Formula & Symmetry & Case & Method & Result & experiment \\
\hline
tetragonal Sn$_2$InPd$_{12}$ & I4/m & cell parameters taken from Ag$_{12}$InSn$_2$ & r2SCAN & density of states within about 0.4 eV of the Fermi energy 0.691 states/eV per atom & - \\
orthorhombic Mn$_2$La$_2$O$_5$ & Pbam & cell parameters taken from La$_2$Cu$_2$O$_5$ & r2SCAN & density of states within about 0.4 eV of the Fermi energy 0.138 states/eV per atom; electron spin polarization in an energy window around E$_F$ 64.91 %; maximum atom-resolved spin moment 3.825 μ_B & - \\
Au6In5 & C2/m & -4.5% uniaxial strain along [100] & BLYP & density of states within about 0.4 eV of the Fermi energy 0.333 states/eV per atom & - \\
tetragonal FeCo$_2$Si & P4$_2$/mmc & - & BEEF-vdW & density of states within about 0.4 eV of the Fermi energy 0.703 states/eV per atom; electron spin polarization in an energy window around E$_F$ -42.04 %; maximum atom-resolved spin moment 2.830 μ_B; ΔE vs. Fm$\bar{3}$m order 57.75 meV atom⁻¹ & FeCo2Si (L2_1 full Heusler, Fm-3m): ordered moment = 2.6 μB (for Fe, 300 K, XMCD at L2) \\
hexagonal MnHf$_6$AsP & P$\bar{6}$ & spins antiparallel between neighbouring (0001) planes & r2SCAN & density of states within about 0.4 eV of the Fermi energy 0.718 states/eV per atom & - \\
trigonal Sn$_3$Cu$_3$Ag$_4$Ni$_2$ & P3m1 & - & LAK & density of states within about 0.4 eV of the Fermi energy 0.354 states/eV per atom & - \\
monoclinic PdNb$_2$Ta$_8$ & C2/m & -0.8% uniaxial deformation along [010] & r2SCAN & density of states within about 0.4 eV of the Fermi energy 0.915 states/eV per atom; energy relative to the unstrained structure 0.586 meV atom⁻¹; uniaxial normal stress (compression negative) -1.324 GPa & - \\
mu-Co$_7$Nb$_6$ & - & pressurized to 20 GPa & PBEsol & density of states within about 0.4 eV of the Fermi energy 1.175 states/eV per atom; maximum atom-resolved spin moment 0.027 μ_B; electron spin polarization in an energy window around E$_F$ -1.96 % & - \\